Calculated properties

Cu5Se2S10 [P2/m]
functional: r2SCAN+rVV10
density: 4.49 g/cm3
E_hull (compound itself excluded from the hull): 45 meV atom⁻¹
cohesion energy: 3.49 eV/atom
D(EF): 0.43 per eV per atom

trigonal Ca2Pt9B5 [P3m1, #156]
functional: r2SCAN
density: 12.87 g/cm3
E_hull (compound itself excluded from the hull): 39 meV atom⁻¹
cohesion energy: 5.95 eV/atom
D(EF): 0.40 per eV per atom

hexagonal MoCrB4 [P-6m2, #187]
functional: r2SCAN
enthalpy of formation: -0.2 eV/atom

tetragonal Ti6Al2CO [P4/mnc, #128]
functional: r2SCAN
enthalpy of formation: -1.0 eV/atom

tetragonal Sr2InTaO6 [I4/m, #87]
functional: an optimally tuned hybrid (PBE-based, with a spin-orbit correction)
calculated lowest direct band gap minus fundamental band gap from the optimally tuned hybrid: 0.02 eV

cubic Zn3NiS4 [Pm-3m, #221]
functional: r2SCAN
calculated E_gap: 0.1 eV

orthorhombic Cs2PbSn [Cmm2, #35]
functional: r2SCAN
density: 4.63 g/cm3
E_hull (compound itself excluded from the hull): 168 meV atom⁻¹
cohesion energy: 2.11 eV/atom

hexagonal CdTi(BO3)2 [P6_3/m, #176]
functional: r2SCAN
calculated E_gap: 3.1 eV

tetragonal Pt2SI2 [I4_1/amd, #141]
functional: rev-vdW-DF2
enthalpy of formation: -0.2 eV/atom

monoclinic Ba3P14 [C2/m, #12]
functional: r2SCAN+rVV10
net magnetization: 0.0 μB per atom

orthorhombic CsYMgTe3 [Cmcm, #63]
functional: HSE06
calculated smallest direct gap: 2.58 eV

tetragonal MgPd4Be3 [P4/mmm, #123]
functional: r2SCAN
cell volume per atom: 12 Å³ per atom

Rb2VRu3As4 [P42/mcm], no spin
functional: r2SCAN+rVV10
enthalpy of formation: -0.4 eV/atom

Sb2Te2S [Pm]
functional: r2SCAN+rVV10
density: 5.61 g/cm3
cohesion energy: 2.90 eV/atom

tetragonal BaNiN [P4_2/mmc, #131]
functional: r2SCAN+rVV10
net magnetization: 0.0 μB per atom

SrZnTl [P63/mmc]
functional: r2SCAN
enthalpy of formation: -0.4 eV/atom

tetragonal CuInCl4 [P-42c, #112]
functional: r2SCAN
net magnetization: 0.0 μB per atom

triclinic CrReF6 [P-1, #2]
functional: r2SCAN+U
density: 5.39 g/cm3
E_hull (compound itself excluded from the hull): 128 meV atom⁻¹

orthorhombic K2NiO3 [Pnma, #62]
functional: G0W0 with the Bethe-Salpeter equation (from r2SCAN)
G0W0-BSE energy of the first direct exciton: 1.57 eV
Eb (lowest singlet exciton, G0W0 QP levels): 1.72 eV

RbAlF4 [I-42m]
functional: PBE
cell volume per atom: 21 Å³ per atom
experimental value: RbAlF4 (P4/mbm): volume = 13.84 Å³/atom (diffraction)

NaReO4 [I41/a]
functional: HSE06
calculated E_gap: 5.4 eV

monoclinic K3Ca(PO4)2 [C2/m, #12]
functional: r2SCAN
cell volume per atom: 15 Å³ per atom

hexagonal Ar4CsKSe [P-6m2, #187]
functional: r2SCAN
net magnetization: 0.0 μB per atom

tetragonal CsGaO2 [I-42d, #122]
functional: PBEsol
density: 5.59 g/cm3

rutile titania [P4_2/mnm, #136], treated as non-magnetic
functional: PBE
density: 4.15 g/cm3
cohesion energy: 6.86 eV/atom
experimental value: TiO2 (rutile, P42/mnm): density = 4.25 g/cm³ (from X-ray cell), cohesive energy = 6.6 eV per atom

tetragonal GaAsO4 (gallium orthoarsenate) [I4_1md, #109]
functional: PBE
enthalpy of formation: -1.4 eV/atom
experimental value: GaAsO4 (P3121): formation enthalpy = -240.6 kcal/mol (298 K)

tetragonal Ca3H4Te [P4/mmm, #123]
functional: HSE06
calculated E_gap: 1.2 eV

Rb3Sc2CrO6 [C2/m]
functional: PBEsol
remark: the magnetic order is undecided
net magnetization: 0.2 μB per atom

monoclinic MgAl2H8 (magnesium aluminum hydride) [P2, #3]
functional: HSE06
calculated E_gap: 4.7 eV

tetragonal Tl2CuMnFeS4 [P4_222, #93]
functional: r2SCAN+rVV10
maximum altermagnetic splitting ΔE_max: 0.34 eV
average altermagnetic spin splitting: 0.043 eV
stabilization energy of the best altermagnetic state over the best non-altermagnetic state: 2.5 meV per magnetic atom

Fe(O2)F6 [P-1]
functional: r2SCAN+rVV10
enthalpy of formation: -1.4 eV/atom

half-Heusler MnCoSb [F-43m]
functional: r2SCAN
density: 7.84 g/cm3
E_hull (compound itself excluded from the hull): 48 meV atom⁻¹
cohesion energy: 3.64 eV/atom
D(EF): 0.68 per eV per atom